Calculated properties

| Crystal | Symmetry | System | Functional | Remark | Result | measured |
|---|---|---|---|---|---|---|
| Mg2H4MoWO10 | P1 | - | DFT (PBEsol) | - | CBM effective mass 4.13 m0 | - |
| ordered Ga<sub>0.8</sub>Al<sub>0.2</sub>As<sub>0.8</sub>Sb<sub>0.2</sub> | Cm | (010)-oriented surface, slab thickness = 4.1 Å | DFT (PBEsol) | - | specific surface energy 0.55 J/m² | - |
| ZrN | P6<sub>3</sub>/mmc | point defect B<sub>i</sub><sup>0</sup>, N-rich case, periodic cell with 36 atoms | DFT (LDA) | doubtful: it includes the strain energy of another functional's geometry | formation energy 4.43 eV | - |
| Ag | Fm-3m | (001)-oriented surface, slab thickness = 6.1 Å | DFT (PBE) | - | calculated band gap 0.00 eV | bulk Ag (Fm-3m): band gap 0 eV (a metal, no gap) |
| PbSe | Cmcm | two-dimensional crystal, 2 layers thick | HSEsol | - | calculated min. direct gap 1.569 eV | bulk PbSe (rocksalt, Fm-3m): smallest direct gap 0.29 eV (300 K, direct) |
| OsRuAs<sub>4</sub> | P2/m | point defect V<sub>As</sub><sup>0</sup> (next to 1 As, 2 Os and 1 Ru), cell size N<sub>atoms</sub> = 24 | SCAN | doubtful: the moment doesn't fit the electron count, so bands are partly filled on this k-mesh | total spin magnetic moment of the cell 0.668 Bohr magnetons; largest atomic spin magnetic moment 0.109 Bohr magnetons | - |
| Cd6SSe5 | P3m1 | neutral S-on-Se antisite (site 3 of 5), 36-atom cell | DFT (PBEsol) | - | calculated max. energy gap near E<sub>F</sub> 0.546 eV; calculated energy separation between the highest filled and lowest empty states 0.546 eV | - |
| alpha-LiSiNO | - | (100)-oriented surface, slab thickness = 13.0 Å | WC | - | ionization potential 6.04 eV | - |